DFT results

Formula; Space group; System; Method; Remark; Result; measured
indium gallium aluminum oxide (In₂GaAlO₆); #187; -2.25% biaxial strain in the (0001) plane, other dimensions held; GW (G0W0@PBE); -; computed minimum vertical band gap 4.294 eV; -
KVSO₆; #19; -; LDA; -; "unit cell dimension a 5.326 Å; lattice parameter b 7.945 Å; cell parameter along the c axis 10.97 Å; crystal density 3.121 g/cc; nearest-neighbor distance averaged over all atoms 1.659 Å; shortest bond length from V to its first coordination sphere 1.593 Å"; a = 5.477, b = 8.263, c = 11.1 Å (powder, neutron and X-ray diffraction, on the paper's own axes)
2H-SnS₂; -; -; PET-MAD-S 1.6+D3(BJ) (machine-learned potential); -; lowest Γ-point phonon frequency excluding acoustic modes (imaginary reported as negative) 203.2 cm⁻¹; -
quartz (SiO₂); #154; +2.4% biaxial strain in the (0001) plane; r2SCAN+D4; -; volume 13.0 Å³ per atom; unstrained SiO2 (P3221): volume = 12.56 Å³/atom (diffraction)
HfRuN; Pm; -; PET-OMat-S (machine-learned potential); -; heat of formation -0.59 eV per atom; -
GeSi₃C₄; #160; -; optB88-vdW; doubtful: it relaxed to a cell whose proportions differ from the given one's by over 8%; computed band gap E_g 0.00 eV; -
Ge₂Si; #12; +1% biaxial strain in the (001) plane, other dimensions held; PET-MAD-S 1.6 (machine-learned potential); -; lowest Γ-point phonon frequency excluding acoustic modes (imaginary reported as negative) 92.27 cm⁻¹; -
hafnium molybdenum sulfide (HfMoS₅); #107; -; PET-OMat-S (machine-learned potential); -; volume 34.9 Å³ per atom; -
Cd5ZnS3Se3; P3m1; +1% biaxial strain in the (0001) plane; PBE+D4; -; volume 26.5 Å³ per atom; -
alpha-CuInSe₂; -; -1.5% biaxial strain in the (001) plane; HSE06; -; computed minimum vertical band gap 0.707 eV; unstrained CuInSe2 (chalcopyrite, I-42d): band gap = 1.05 eV (direct)
iridium nickel silicide (IrNiSi₂); #26; -; r2SCAN; -; density of states within about 0.2 eV of the Fermi energy 0.317 states/eV per atom; -
15R-SiC; -; -; PBE; -; lowest Γ-point phonon frequency excluding acoustic modes (imaginary reported as negative) 162.8 cm⁻¹; -